Computed values

HfTiGe<sub>2</sub>Si<sub>2</sub> (F222); PET-OMat-S (machine-learned potential); bulk elastic modulus 122 GPa
ZrTa<sub>4</sub>C<sub>5</sub> (R-3m), Mo<sub>Zr</sub> center, site fraction 1/4; DFT (r2SCAN) (remark: doubtful); density of electronic states g(E) within roughly 0.4 eV on either side of the Fermi level 0.287 states/eV per atom
MgNi4S6 (R-3), (0001) surface, 5.3 Å film; DFT (PBEsol); average nearest-neighbor distance ⟨d<sub>NN</sub>⟩ 2.254 Å; film thickness measured between the outermost atomic centers 4.439 Å; smallest interatomic separation 2.219 Å
Ag (Fm-3m); DFT (PBE) (remark: doubtful); density of electronic states g(E) within roughly 0.2 eV on either side of the Fermi level 0.263 states/eV per atom
MnCoNi<sub>2</sub>(110) (Pmmm), d<sub>slab</sub> = 6.1 Å; DFT (PBEsol) (remark: not the ground state); average nearest-neighbor distance ⟨d<sub>NN</sub>⟩ 2.410 Å; film thickness measured between the outermost atomic centers 4.502 Å; smallest interatomic separation 2.388 Å
Mg<sub>2</sub>Pb(10-10) (P-3m1), d<sub>slab</sub> = 11.7 Å; DFT (PBEsol); specific surface energy 0.62 J m⁻²
NiAl2 (Immm), (001) surface, 4.0 Å film; DFT (LDA); vacuum work function 4.07 eV
CsGaSe3 (P21/c); SevenNet-0 (machine-learned potential); volume per atom 35.4 Å³ per atom [measured: volume = 32.34 Å³/atom (diffraction)]
In<sub>2</sub>Ga<sub>2</sub>SSe<sub>3</sub> (P3m1), P<sub>S</sub> center, site fraction 1/4; PBE+D3(BJ) (remark: doubtful); total spin magnetic moment of the cell 0.223 μ_B; maximum site-projected spin moment 0.039 μ_B
GaAlO3 (R32); WC; calculated widest gap in the density of states around E<sub>F</sub> 3.680 eV; calculated energy of the lowest unoccupied state relative to the highest occupied state 3.680 eV [measured: GaAlO3 (alloy, R-3c): band gap = 6.45 eV (film, XPS energy-loss onset)]
Co<sub>4</sub>HfZrSi<sub>4</sub> (Cmmm); MS2; density of electronic states g(E) within roughly 0.4 eV on either side of the Fermi level 0.440 states/eV per atom
ScAlO<sub>3</sub> (R3c), H<sub>i</sub><sup>×</sup> center, 70-atom supercell; DFT (r2SCAN); largest displacement of a host atom 0.168 Å